Computed values

At the GGA-PBEsol level, As substituting for Te (site 3 of 3) in a sheet of Al2TeSe (16.7% As) shows a total magnetic moment per cell of 1 Bohr magnetons and a maximum site-projected spin moment of 0.169 Bohr magnetons.
At the LAK level, a rubidium substitutional on potassium in KNi$_{2}$Se$_{2}$ in No. 139 (1 in 5) (remark: doubtful: the cells may differ in a second way, such as a distortion that only some of them made, so their differences needn't come from the stated change) shows a density of states within about 0.4 eV of the Fermi energy of 1.080 states/eV per atom.
At the GGA-PBEsol level, Sb substituting for Ni in NiCo2S4 in I41/amd (1 in 4) shows a length of lattice vector a of 6.619 angstrom, a lattice parameter c of 9.386 angstrom, a mean dopant–neighbour distance over the 4 closest atoms of 2.464 angstrom and a volume change per atom of 5.819 %.
Experiment gives bulk NiB (Cmcm) a band gap of 0 eV (metallic, no gap). According to revPBE, a CrB-type nickel monoboride(0 0 1) slab (10.4 Å thick film) has a computed electronic band gap of 0.00 eV.
Measurements on KZnF3 (Pm-3m) find an electronic permittivity of 2.17 (single crystal, infrared reflectivity at room temperature) and a refractive index of 1.53 (at 589 nm). According to r²SCAN+D3(BJ), cubic potassium trifluorozincate has a mean high-frequency relative permittivity of 2.275, a zero-frequency electronic refractive index (directional average) of 1.508 and a birefringence (n_e − n_o) of 0.000.
According to GGA-PBE, a slab cut parallel to the (0001) plane of tantalum digermanide (~9 Å thick, outermost Ge replaced by Al) has a work function Φ of 4.16 eV.
According to r²SCAN, TaLi2SbO6 in R3, No. 146 has a length of lattice vector a of 5.127 angstrom and a lattice parameter c of 13.68 angstrom.
According to RPBE, LuYIr6B4 in P6/mmm has a density of states within about 0.4 eV of the Fermi energy of 0.359 states/eV per atom.
According to GGA-PBE, AlIn2SbAs2 in P3m1, No. 156 has a ΔE_f of -0.22 eV/atom.
According to AM05, PdTiSi2 in P2_1/m, No. 11 has a density of states within about 0.2 eV of the Fermi energy of 0.343 states/eV per atom.
According to LAK, a wurtzite aluminium phosphide(10-10) slab (13.4 Å thick film) (remark: doubtful: it includes the strain energy of another functional's geometry) has a surface energy σ of 0.98 J m⁻².
At the PET-OMat-S (machine-learned potential) level, a GaTiSb(1 0 0) slab in Fdd2, No. 43 (5.3 Å thick film) shows a surface energy σ of 0.61 J m⁻².
According to r²SCAN, a CuNiSb2(11-20) slab in P-3m1, No. 164 (6.1 Å thick film) has a density of states within about 0.2 eV of the Fermi energy of 0.490 states/eV per atom.
At the r²SCAN+rVV10 level, Sb substituting for Te (next to 3 Mo) in TiMoTe4 in P-6m2 (25% Sb) shows a density of states within about 0.4 eV of the Fermi energy of 0.707 states/eV per atom.
According to HSE06@PBE, the (001) surface of beta-GaAlO3 in C2/m (11.2 Å film) has an electron affinity χ of 5.25 eV.
At the PET-OMat-S (machine-learned potential) level, Ti4CS in I-4m2 shows a lowest optical phonon frequency at Γ (imaginary shown as negative) of 121.4 cm^-1.